Compound; Symmetry; Functional; Volume per atom [Å^3/atom]; experimental value
Mn₂Rh₃Sb; P-3m1, no. 164; r²SCAN; 15.0; -
Pd4Cu3Hg8; I4/mmm; r²SCAN; 17.4; -
CuTi₄Se₈; P-3m1, no. 164; r2SCAN+rVV10; 20.5; -
AlF3; P4/nmm; r²SCAN; 11.7; volume 11.63 Å³/atom (diffraction)
In₂AlBAs₄; I-4, no. 82; HSE; 22.5; -
Ba₃NbVO₇(O₂); P1, no. 1; r²SCAN; 15.6; -
ThSiO₄; Ia-3d, no. 230; r²SCAN; 13.3; ThSiO4 (I41/amd): volume 13.43 Å³/atom (diffraction)
Hf₂Ta₂AlC₃; P6₃/mmc, no. 194; r²SCAN; 13.4; -